Within DFT-PBE, Pb<sub>3</sub>ZrTi<sub>2</sub>O<sub>9</sub> (P4mm, No. 99) is found to have a cell parameter a of 3.924 angstrom, a c of 14.00 angstrom, a theoretical density of 7.341 g/cc, a mean distance to the closest neighbouring atom of 2.038 angstrom, a shortest bond length from Zr to its first coordination sphere of 1.934 angstrom and a maximum distance from Zr to its first-shell neighbors of 2.073 angstrom.

Within DFT-PBE, SiGe (Pmma, No. 51) (+1.2% biaxial strain parallel to (100)) is found to have a cell parameter a of 3.945 angstrom, a b of 4.022 angstrom, a c of 5.673 angstrom, a theoretical density of 3.715 g/cc, a mean distance to the closest neighbouring atom of 2.425 angstrom and a shortest bond length from Ge to its first coordination sphere of 2.454 angstrom.

Hf<sub>3</sub>Ta<sub>2</sub>S<sub>2</sub>Se<sub>8</sub> (Cm, No. 8) was studied in PBE+D3(BJ), where its cell parameter a equals 22.05 angstrom, its b equals 3.569 angstrom, its c equals 8.719 angstrom, its theoretical density equals 7.902 g/cc, its mean distance to the closest neighbouring atom equals 2.579 angstrom and its lattice parameter β (conventional cell) equals 102.6 deg.

IrMoO<sub>5</sub> (Amm2, No. 38) (+3% biaxial strain parallel to (001)) was studied in DFT-PBE, where its cell parameter a equals 3.888 angstrom, its b equals 4.054 angstrom, its c equals 12.32 angstrom, its theoretical density equals 6.296 g/cc, its mean distance to the closest neighbouring atom equals 1.926 angstrom and its shortest bond length from O to its first coordination sphere equals 1.781 angstrom.

Within DFT-r2SCAN, GeSiO<sub>4</sub> (Fmmm, No. 69) is found to have a cell parameter a of 5.388 angstrom, a b of 12.82 angstrom, a c of 13.41 angstrom, a theoretical density of 2.363 g/cc, a mean distance to the closest neighbouring atom of 1.642 angstrom and a shortest bond length from O to its first coordination sphere of 1.611 angstrom.

AuInSn<sub>3</sub> (Cc, No. 9) (-0.5% biaxial strain parallel to (100)) was studied in DFT-PBE, where its cell parameter a equals 12.29 angstrom, its b equals 6.688 angstrom, its c equals 6.361 angstrom, its theoretical density equals 8.483 g/cc, its mean distance to the closest neighbouring atom equals 2.900 angstrom and its shortest bond length from Au to its first coordination sphere equals 2.892 angstrom.

Within DFT-r2SCAN, Ti2MoPtSi4 (Pm) (+2% biaxial strain in the (001) plane) is found to have a cell parameter a of 4.917 angstrom, a b of 3.814 angstrom, a c of 6.309 angstrom, a theoretical density of 7.045 g/cc, a mean distance to the closest neighbouring atom of 2.442 angstrom and a shortest bond length from Mo to its first coordination sphere of 2.540 angstrom.

Within DFT-PBEsol, ScBi<sub>2</sub>FeO<sub>6</sub> (R3, No. 146) (+1.2% uniaxial strain parallel to [0001]) is found to have a cell parameter a of 5.632 angstrom, a c of 14.24 angstrom, a theoretical density of 7.830 g/cc, a mean distance to the closest neighbouring atom of 2.058 angstrom, a shortest bond length from Bi to its first coordination sphere of 2.286 angstrom and a maximum distance from Bi to its first-shell neighbors of 2.492 angstrom.

Ru<sub>2</sub>IrNiSi<sub>8</sub> (P2/m, No. 10) was studied in DFT-r2SCAN, where its cell parameter a equals 6.822 angstrom, its b equals 3.912 angstrom, its c equals 6.911 angstrom, its theoretical density equals 6.471 g/cc, its mean distance to the closest neighbouring atom equals 2.374 angstrom and its lattice parameter β (conventional cell) equals 109.4 deg.

Within DFT-PBEsol, ScB<sub>2</sub>N<sub>3</sub> (C2/m, No. 12) is found to have a cell parameter a of 11.15 angstrom, a b of 2.598 angstrom, a c of 7.797 angstrom, a theoretical density of 3.412 g/cc, a mean distance to the closest neighbouring atom of 1.565 angstrom and a lattice parameter β (conventional cell) of 110.6 deg.

Within DFT-PBE, Ta<sub>3</sub>AlC<sub>2</sub> (P6<sub>3</sub>/mmc, No. 194) (-2.25% biaxial strain parallel to (0001)) is found to have a cell parameter a of 3.031 angstrom, a c of 19.56 angstrom, a theoretical density of 12.67 g/cc, a mean distance to the closest neighbouring atom of 2.294 angstrom, a shortest bond length from Ta to its first coordination sphere of 2.175 angstrom and a maximum distance from Ta to its first-shell neighbors of 2.201 angstrom. Experiment gives unstrained Ta3AlC2 (MAX phase, P63/mmc) a = 3.09, c = 19.15 Å. Experiment gives unstrained Ta3AlC2 (P63/mmc) a density of 12.2 g/cm³ (theoretical density from lattice parameters).

In<sub>2</sub>GaAlN<sub>4</sub> (Pmm2, No. 25) was studied in DFT-PBE, where its cell parameter a equals 3.493 angstrom, its b equals 4.829 angstrom, its c equals 6.185 angstrom, its theoretical density equals 6.085 g/cc and its mean distance to the closest neighbouring atom equals 1.984 angstrom.

Within PBE+D3(BJ), matlockite-type BiOI is found to have a cell parameter a of 4.005 angstrom, a c of 9.129 angstrom, a theoretical density of 7.981 g/cc and a mean distance to the closest neighbouring atom of 2.694 angstrom. In experiments on it, a = 3.984, c = 9.128 Å (tetragonal) and the density is 7.922 g/cm³ (tetragonal, 298 K).

Within DFT-PBE, In<sub>2</sub>GaAsSb<sub>2</sub> (P3m1, No. 156) is found to have a cell parameter a of 4.492 angstrom, a c of 11.01 angstrom, a theoretical density of 5.331 g/cc, a mean distance to the closest neighbouring atom of 2.696 angstrom, a shortest bond length from Ga to its first coordination sphere of 2.687 angstrom and a maximum distance from Ga to its first-shell neighbors of 2.732 angstrom.

CsSnBr<sub>2</sub>I (Amm2, No. 38) was studied in DFT-PBEsol, where its cell parameter a equals 6.184 angstrom, its b equals 8.134 angstrom, its c equals 8.135 angstrom, its theoretical density equals 4.370 g/cc, its mean distance to the closest neighbouring atom equals 3.156 angstrom and its shortest bond length from Cs to its first coordination sphere equals 4.066 angstrom.

ZrTiMo<sub>4</sub>N<sub>6</sub> (P-3m1, No. 164) (+1.5% biaxial strain parallel to (0001)) was studied in DFT-PBEsol, where its cell parameter a equals 2.907 angstrom, its c equals 16.87 angstrom, its theoretical density equals 8.163 g/cc, its mean distance to the closest neighbouring atom equals 2.169 angstrom, its shortest bond length from Ti to its first coordination sphere equals 2.136 angstrom and its maximum distance from Ti to its first-shell neighbors equals 2.136 angstrom.

Zr<sub>5</sub>TiN<sub>6</sub> (C2/m, No. 12) (+4.5% uniaxial strain parallel to [001]) was studied in DFT-PBEsol, where its cell parameter a equals 9.960 angstrom, its b equals 4.487 angstrom, its c equals 6.660 angstrom, its theoretical density equals 6.959 g/cc, its mean distance to the closest neighbouring atom equals 2.244 angstrom and its shortest bond length from N to its first coordination sphere equals 2.243 angstrom.

Within DFT-PBE, ZrSi<sub>2</sub>N<sub>4</sub> (Pm, No. 6) is found to have a cell parameter a of 7.857 angstrom, a b of 3.087 angstrom, a c of 7.864 angstrom, a theoretical density of 3.881 g/cc, a mean distance to the closest neighbouring atom of 1.801 angstrom and a lattice parameter β (conventional cell) of 114.1 deg.

LaPd<sub>2</sub>Ga<sub>3</sub> (P6/mmm, No. 191) was studied in DFT-r2SCAN, where its cell parameter a equals 5.431 angstrom, its c equals 4.305 angstrom, its theoretical density equals 8.469 g/cc, its mean distance to the closest neighbouring atom equals 2.742 angstrom, its shortest bond length from Pd to its first coordination sphere equals 2.663 angstrom and its maximum distance from Pd to its first-shell neighbors equals 2.663 angstrom. In the lab, it shows a = 5.444, c = 4.276 Å (diffraction).

SrCaTi2O6 (I-42m) (-0.8% biaxial strain in the (001) plane) was studied in DFT-PBEsol, where its cell parameter a equals 5.369 angstrom, its c equals 7.857 angstrom, its theoretical density equals 4.683 g/cc, its mean distance to the closest neighbouring atom equals 2.052 angstrom, its shortest bond length from O to its first coordination sphere equals 1.938 angstrom and its maximum distance from O to its first-shell neighbors equals 1.964 angstrom.

MgSiN<sub>2</sub> (R-3m, No. 166) was studied in DFT-PBEsol, where its cell parameter a equals 2.831 angstrom, its c equals 14.57 angstrom, its theoretical density equals 3.959 g/cc and its mean distance to the closest neighbouring atom equals 1.985 angstrom. Experiment gives it a = 2.838, c = 14.558 Å (powder). Experiment gives MgSiN2 (Pna21) a density of 3.12 g/cm³ (X-ray density, X-ray powder diffraction).

Within rev-vdW-DF2, Ge<sub>2</sub>SbGaTe<sub>5</sub> (P3m1, No. 156) is found to have a cell parameter a of 4.195 angstrom, a c of 16.77 angstrom, a theoretical density of 6.333 g/cc, a mean distance to the closest neighbouring atom of 2.928 angstrom, a shortest bond length from Sb to its first coordination sphere of 3.002 angstrom and a maximum distance from Sb to its first-shell neighbors of 3.186 angstrom.

Within DFT-PBE, Ca<sub>2</sub>WMoO<sub>8</sub> (C2, No. 5) is found to have a cell parameter a of 11.44 angstrom, a b of 6.562 angstrom, a c of 4.971 angstrom, a theoretical density of 4.732 g/cc, a mean distance to the closest neighbouring atom of 1.912 angstrom and a lattice parameter β (conventional cell) of 113.4 deg.

fct FePt was studied in DFT-PBEsol, where its cell parameter a equals 2.684 angstrom, its c equals 3.720 angstrom, its theoretical density equals 15.55 g/cc and its mean distance to the closest neighbouring atom equals 2.657 angstrom. Experiment gives FePt (P4/mmm) a = 2.724, c = 3.72 Å (diffraction). Experiment gives FePt (tetraferroplatinum, tetragonal, P4/mmm) a density of 15.16 g/cm³.

Fe<sub>3</sub>NiB<sub>2</sub> (Cmcm, No. 63) (-1% biaxial strain parallel to (001)) was studied in DFT-r2SCAN, where its cell parameter a equals 7.038 angstrom, its b equals 7.193 angstrom, its c equals 4.222 angstrom, its theoretical density equals 7.703 g/cc, its mean distance to the closest neighbouring atom equals 2.130 angstrom and its shortest bond length from Fe to its first coordination sphere equals 2.155 angstrom.

Ti<sub>2</sub>S<sub>3</sub>Se (P3m1, No. 156) was studied in PBE+D3(BJ), where its cell parameter a equals 3.385 angstrom, its c equals 11.60 angstrom, its theoretical density equals 3.907 g/cc, its mean distance to the closest neighbouring atom equals 2.430 angstrom, its shortest bond length from S to its first coordination sphere equals 2.390 angstrom and its maximum distance from S to its first-shell neighbors equals 2.420 angstrom.

A freestanding sheet of Sb<sub>2</sub>Se<sub>3</sub> was studied in DFT-PBEsol, where its cell parameter a equals 3.971 angstrom, its b equals 9.952 angstrom, its mean distance to the closest neighbouring atom equals 2.692 angstrom, its thickness between the outermost atoms equals 6.021 angstrom, its shortest bond length from Sb to its first coordination sphere equals 2.618 angstrom and its maximum distance from Sb to its first-shell neighbors equals 2.986 angstrom.

nitratine (NaNO<sub>3</sub>) (pressurized to 8 GPa) was studied in DFT-PBEsol, where its cell parameter a equals 4.973 angstrom, its c equals 14.52 angstrom, its theoretical density equals 2.723 g/cc, its mean distance to the closest neighbouring atom equals 1.452 angstrom, its shortest bond length from O to its first coordination sphere equals 1.254 angstrom and its maximum distance from O to its first-shell neighbors equals 1.254 angstrom. In experiments on NaNO3 (R-3c) at ambient pressure, a = 5.07, c = 16.822 Å and the density is 2.257 g/cm³ (given as specific gravity).

Au<sub>2</sub>AgSn (P-6m2, No. 187) was studied in DFT-PBEsol, where its cell parameter a equals 4.214 angstrom, its c equals 5.496 angstrom, its theoretical density equals 12.19 g/cc and its mean distance to the closest neighbouring atom equals 2.752 angstrom.

Within DFT-PBEsol, CdZn<sub>3</sub>O<sub>4</sub> (R3m, No. 160) is found to have a cell parameter a of 3.285 angstrom, a c of 32.94 angstrom, a theoretical density of 6.028 g/cc, a mean distance to the closest neighbouring atom of 1.986 angstrom, a shortest bond length from O to its first coordination sphere of 1.939 angstrom and a maximum distance from O to its first-shell neighbors of 2.196 angstrom.

InGa<sub>3</sub>S<sub>4</sub> (P3m1, No. 156) (-1% biaxial strain parallel to (0001)) was studied in r²SCAN+D3(BJ), where its cell parameter a equals 3.606 angstrom, its c equals 15.85 angstrom, its theoretical density equals 4.209 g/cc, its mean distance to the closest neighbouring atom equals 2.367 angstrom, its shortest bond length from Ga to its first coordination sphere equals 2.333 angstrom and its maximum distance from Ga to its first-shell neighbors equals 2.611 angstrom.

Within DFT-r2SCAN, MoV<sub>3</sub>O<sub>8</sub> (Cm, No. 8) (pressurized to 6 GPa) is found to have a cell parameter a of 12.23 angstrom, a b of 3.674 angstrom, a c of 6.322 angstrom, a theoretical density of 4.704 g/cc, a mean distance to the closest neighbouring atom of 1.798 angstrom and a shortest bond length from Mo to its first coordination sphere of 1.908 angstrom.